## tetragonal Cu1 In1 Mg1 Te3 (space group I$\bar{4}$2d), (110) slab
r²SCAN results
surface energy: 0.35 J m-2

## Sr2VO4Cl (space group Pbcm)
r²SCAN results
clamped-ion permittivity ε$_{∞}$ computed with the r2SCAN functional: 3.14

## Rh5Ge3 (space group Pbam), (210) surface
r²SCAN results
surface energy: 1.74 J m-2

## cubic N6 W1 Zr3 (space group Ia$\bar{3}$), (111) slab
r²SCAN results
valence band maximum below the vacuum level: 5.34 eV

## orthorhombic Al4 La1 Ni2 Zn1 (space group Immm), Be$_\text{i}$ defect
r²SCAN results
E$_{b}$ of one added Be atom: -0.82 eV
change in cell volume induced by one extra beryllium atom: 16.7 Å3
net cell magnetic moment change ΔM for one added Be atom: 0.00 μB

## CaFeO2 (space group P-421m), interstitial S
r²SCAN+U results
net cell magnetic moment change ΔM for one added S atom: 0.00 μB

## orthorhombic ordered In$_{0.5}$Al$_{0.5}$N (space group Pmc2$_{1}$), (110) slab
r²SCAN results
surface energy: 1.73 J m-2

## monoclinic Ba2 S4 Si1 (space group P2$_{1}$/m)
r²SCAN results
formation energy: -1.90 eV per atom

## orthorhombic In2 Rb3 Sb3 (space group Cmcm)
r²SCAN results
cell volume per atom: 38.0 Å3/atom

## Li2GeVO5 (space group P4/nmm)
r²SCAN+rVV10 results
bulk modulus: 108 GPa

## cubic Be1 Li1 P1 (space group F$\bar{4}$3m)
HSE06 results
cell volume per atom: 12.7 Å3/atom
experiment: Be1 Li1 P1 (P4/nmm): volume = 13.15 Å³/atom (diffraction)

## NaAuTe (space group P63/mmc)
HSEsol results
cell volume per atom: 25.9 Å3/atom
experiment: volume = 25.54 Å³/atom (diffraction)

## chalcopyrite CuAlTe$_{2}$, start: HSE06
G0W0 from HSE06 results
minimum direct G0W0 band gap (HSE06 starting point): 2.44 eV
E$_{g}$^dir − E$_{g}$ (HSE06+G0W0): 0.00 eV
experiment: band gap = 2.06 eV

## chalcopyrite CuInSe2 (space group I-42d), (101) surface
r²SCAN+rVV10 results
surface energy: 0.58 J m-2

## cation-ordered wurtzite Zn$_{3}$WN$_{4}$
HSE06 results
calculated E$_{g}$ (direct): 4.04 eV
D$_{calc}$: 7.36 g/cm3
decomposition energy (negative if stable): -126 meV atom⁻¹

## rock-salt SrO (space group Fm-3m)
r²SCAN0 results
cell volume per atom: 16.9 Å3/atom
experiment: volume = 17.01 Å³/atom (diffraction)